First-principles data

| Formula | Space group | Case | lab value | Method | Remark | Result |
|---|---|---|---|---|---|---|
| LuAuGe | P6$_3$mc, No. 186 | pressure: 4 GPa | LuAuGe (P63mc) at ambient pressure: resistivity 90 μΩ cm (polycrystal, 300 K) | GGA-PBEsol | doubtful | bulk resistivity at room temperature 61.9 μΩ·cm |
| HfSiC$_2$ | P3m1, No. 156 | +2% [1$\bar{1}$00] uniaxial strain | - | GGA-PBEsol | - | calculated minimum vertical band gap 1.494 eV |
| ZB InP | - | +2% isotropic strain within the (111) plane | unstrained InP (sphalerite, F-43m): band gap 1.35 eV (at Γ) | HSE06@PBE | - | calculated minimum vertical band gap 1.000 eV |
| GaAl$_2$P$_2$As | I$\bar{4}$m2, No. 119 | - | - | PET-OMat-S+D3(BJ) (machine-learned potential) | without LO-TO splitting | highest-frequency Γ mode without LO–TO splitting 446 1/cm |
| CdCl2 | R-3m | - | band gap 6.4 eV (single crystal, near-normal-incidence reflectance) | HSE06@PBE | - | calculated minimum vertical band gap 4.920 eV |
| GaAlNAs | P3m1 | - | - | PW91 | - | near-Fermi-level density of states (DOS, window half-width ≈ 0.2 eV) 0.147 states/eV per atom |
| scheelite-type BaMoO4 | I41/a | at 3 GPa | - | GGA-PBEsol | doubtful | orientationally averaged effective hole mass (harmonic average) 2.777 m_e |
| AlB2-type MgB2 | P6/mmm | -0.8% uniaxial strain along [0001] | unstrained MgB2 (AlB2 type, P6/mmm): resistivity 10 μΩ cm (300 K, clean sample); unstrained MgB2 (P6/mmm): resistivity 9.6 μΩ cm (polycrystal, 300 K), electron–phonon coupling constant 0.9 (by McMillan's formula, from measured Tc and average phonon energy, mu* = 0.1 assumed) | r²SCAN | - | phonon-limited basal-plane resistivity at 300 K 6.470 μΩ·cm; phonon-induced electrical resistivity in the c direction at 300 K 5.748 μΩ·cm; λ$_e$-ph 0.677; mean free path of electrons at 300 K 19.11 nm |
| AgCuAl | P3m1 | - | - | PET-OMat-S (machine-learned potential) | - | G$_H$ 31.53 GPa; isotropic Young's modulus in the Voigt–Reuss–Hill (VRH) scheme 86.14 GPa; C$_{11}$ 145.7 GPa; C$_{12}$ 91.28 GPa; C$_{13}$ 75.96 GPa; C$_{33}$ 189.2 GPa |
| ZrNbC | R3m | - | - | LDA | - | near-Fermi-level density of states (DOS, window half-width ≈ 0.2 eV) 0.669 states/eV per atom; mean magnitude of the group velocity on the Fermi surface 3.817 10⁵ m/s |
| cubic Li$_3$Sb | - | pressure: 1.5 GPa | Li3Sb (Fm-3m) at ambient pressure: volume 17.75 Å³/atom (diffraction) | GGA-PBE | - | atomic volume 16.9 Å^3/atom |
| cubic ZnSe | - | (111) in-plane biaxial strain of +2%, no out-of-plane cell relaxation | unstrained ZnSe (zinc blende, F-43m): highest zone-centre phonon 205 cm⁻¹ (powder, 300 K, Raman scattering) | GGA-PBEsol | without LO-TO splitting | highest-frequency Γ mode without LO–TO splitting 200 1/cm |